Computed values

Crystal & Space group & System & Method & Remark & Result & observed \\
\hline
Mg3MnSe2Te2 & R3m, No. 160 & - & PBEsol+U+SOC & not the ground state & net magnetic moment μ 0.62 μB per atom & - \\
Hg3BeSe2Te2 & R3m, No. 160 & - & PET-MAD-S 1.6 (machine-learned potential) & without LO-TO splitting & highest phonon wavenumber at q = 0 (without LO–TO splitting) 492 cm-1 & - \\
Ga3AlAs4 & R3m & - & GFN1-xTB (tight binding) & - & lowest zone-center optical phonon frequency (negative if imaginary) 39.37 cm-1 & - \\
CuGa7 & Fm-3m, No. 225 & at the lattice parameters of AgGa7 & hybrid DFT (HSE06) & - & computed bandgap 0.00 eV & - \\
ScAl5N6 & P-4m2, No. 115 & - & DFT (PBEsol) & - & Voigt–Reuss–Hill shear modulus 84.71 GPa; Hill Young's modulus E_H 221.3 GPa; elastic tensor component C11 366.2 GPa; elastic tensor component C12 49.65 GPa; elastic tensor component C13 153.8 GPa & - \\
Hf2TaC3 & P-3m1, No. 164 & - & DFT (PBEsol) & - & computed bandgap 0.00 eV & - \\
Ba3CaBiTe2Br & Immm, No. 71 & - & DFT (PBEsol) & - & volume per atom 39.1 Å³/atom & - \\
ordered Cd0.8Hg0.2Te & R3m, No. 160 & +1.5% shear deformation between [11-20] and [0001] & Stillinger-Weber (force field) & without LO-TO splitting & highest phonon wavenumber at q = 0 (without LO–TO splitting) 203 cm-1 & - \\
wurtzite CdSe & P6_3mc, No. 186 & (11-20)-plane biaxial strain: +1.6% & DFT (PBEsol) & - & E_strained − E_unstrained 2.824 meV per atom; mean in-plane normal stress in the tension-positive convention 1.145 GPa & - \\
InAl4PAs4 & R3m, No. 160 & +1.5% strain along [0001], no Poisson relaxation & hybrid DFT (HSE06) & - & computed smallest valence-to-conduction band gap at the same k-point 1.739 eV & - \\
LuTe & P-6m2, No. 187 & - & DFT (PBEsol) & - & θ_D from elastic constants 236.1 K & - \\
Mg2BiN & R-3m, No. 166 & - & hybrid DFT (HSE06) & - & lowest zone-center optical phonon frequency (negative if imaginary) 44.58 cm-1 & - \\
NaAuZn2Sn & I4mm, No. 107 & at the lattice parameters of SrAuZn2Sn & hybrid DFT (HSE06) & without LO-TO splitting & highest phonon wavenumber at q = 0 (without LO–TO splitting) 154 cm-1 & - \\
Ca3SiF2 & Cmcm, No. 63 & - & PBE0 & without LO-TO splitting & highest phonon wavenumber at q = 0 (without LO–TO splitting) 449 cm-1 & - \\
AuZn5 & P-62m, No. 189 & - & hybrid DFT (HSE06) & - & computed bandgap 0.00 eV & - \\
Lu2Pt2Al & Immm, No. 71 & - & HISS & - & computed bandgap 0.00 eV & - \\
SiS & Cmc2_1, No. 36 & (010)-plane biaxial strain: +2% & HSE06+D3(BJ) & doubtful & computed smallest valence-to-conduction band gap at the same k-point 0.724 eV & - \\
NaRa2O6Cl & Fm-3m, No. 225 & - & DFT (r2SCAN) & without LO-TO splitting & highest phonon wavenumber at q = 0 (without LO–TO splitting) 636 cm-1 & - \\
ordered Zn0.5Cd0.5S & P-4m2, No. 115 & - & hybrid DFT (HSE06) & doubtful: it includes the strain energy of another functional's geometry & energy relative to the composition-weighted average of ZnS and CdS in their F-43m forms 16.51 meV per atom & - \\
SrMgPt2Si2 & P-3m1, No. 164 & - & DFT (PBEsol) & - & ρ_0λ within the basal plane 9.345 10⁻¹⁶ Ω m²; c-axis resistivity–mean free path product 75.30 10⁻¹⁶ Ω m²; Voigt-Reuss-Hill Poisson ratio ν_VRH 0.306; longitudinal wave velocity of the polycrystalline aggregate 4.369 km/s; transverse wave speed c_T in a polycrystalline solid 2.308 km/s; θ_D from elastic constants 288.5 K & - \\
Hg2Te2SeS3 & Cm, No. 8 & - & MACE-MPA-0+D3(BJ) (machine-learned potential) & doubtful: it relaxed to a cell whose proportions differ from the given one's by over 8% & maximum zone-centre phonon frequency ω_max of the modelled cell 311.4 cm-1 & - \\
Ca2PF & Pmmn, No. 59 & (001)-plane biaxial strain: +1% & PBEsol+D3 & - & volume per atom 20.6 Å³/atom & - \\
Ga2Al5P4Bi3 & R3m, No. 160 & - & DFT (PBEsol) & - & K_0 59 GPa & - \\
Pt5Au & P4/mmm, No. 123 & - & BEEF-vdW & without LO-TO splitting & highest phonon wavenumber at q = 0 (without LO–TO splitting) 169 cm-1 & - \\
SnPb2CGe2 & I-4m2, No. 119 & - & MACE-MPA-0 (machine-learned potential) & - & lowest zone-center optical phonon frequency (negative if imaginary) 47.87 cm-1 & - \\
3R-MoSe2 & R3m, No. 160 & - & DFT (LDA) & - & computed smallest valence-to-conduction band gap at the same k-point 1.579 eV & MoSe2 (P63/mmc): smallest direct gap = 1.54 eV (spectroscopic ellipsometry) \\
Al2CS & I-42d, No. 122 & - & RPA@r2SCAN & - & formation energy per atom -0.85 eV/atom & - \\
laitakarite (Bi4Se3) & - & (0001)-plane biaxial strain: +3% & DFT (LDA) & - & E_strained − E_unstrained 12.68 meV per atom; mean in-plane normal stress in the tension-positive convention 2.305 GPa & - \\
LiTlCl2 & Cmcm, No. 63 & (010)-plane biaxial strain: -3% & DFT (r2SCAN) & - & lowest zone-center optical phonon frequency (negative if imaginary) 19.80 cm-1; one-third of the trace of the high-frequency dielectric tensor 3.518; long-wavelength index of refraction (isotropic average) 1.876 & - \\
MoW2RuCN & Imm2, No. 44 & - & DFT (r2SCAN) & - & density of states within about 0.4 eV of the Fermi energy 0.557 states/eV per atom; maximum zone-centre phonon frequency ω_max of the modelled cell 748.7 cm-1; energy relative to the composition-weighted average of Mo3RuCN and W3RuCN in their Imm2 forms 4.633 meV per atom & - \\
ThCr2Si2-type SrCo2Si2 & I4/mmm, No. 139 & - & RPA@r2SCAN & - & formation energy per atom -0.42 eV/atom & - \\
Au2Pt & Immm, No. 71 & at the lattice parameters of Rh2Pt & DFT (r2SCAN) & - & electrical resistivity at 300 K 1.4 uOhm cm & - \\